Simulation summary

Formula & Space group & Case & lab value & Method & Result \\
\hline
face-centered cubic Ag & - & - & volume = 16.87 Å³/atom (diffraction) & rSCAN & mean atomic volume 17.3 Å³ per atom \\
ordered Sn$_{0.0625}$Ge$_{0.0625}$Si$_{0.875}$ & P$\bar{4}$2m & (001) biaxial strain, ε$_∥$ = +1.6%, ε$_⊥$ = 0 & - & PBE & E$_{strain}$ 6.188 meV per atom; average in-plane normal stress (+ tensile, − compressive) 2.860 GPa \\
InGa$_3$N$_3$Sb & Pmm2 & uniaxially strained by -0.8% along [100] & - & PBE & lattice parameter a 3.236 Å; lattice parameter b 7.887 Å; unit-cell parameter c 5.031 Å; density ρ 6.307 g cm⁻³; average nearest-neighbor distance 2.133 Å; smallest first-neighbour distance of antimony 2.746 Å \\
SrMg$_2$As$_2$ & P$\bar{3}$m1 & - & - & HSE06@PBE & calculated band-gap energy 2.02 eV \\